Computed values

Task: estimate the HSE06 result for Ba(BF4)2 (C2/m).
Answer: heat of formation -3.4 eV/atom

Task: estimate the r2SCAN result for U4FeSi3 (Pm).
Answer: heat of formation -0.2 eV/atom

Task: estimate the r2SCAN result for Al6 Ca2 Na1 (I41/amd).
Answer: heat of formation -0.2 eV/atom

Q: What does PBE give for perovskite RbUO3?
A: The heat of formation is -2.9 eV/atom.
As measured, it has a formation enthalpy of -1521 kJ/mol, or -3.153 eV/atom (298.15 K, solution calorimetry).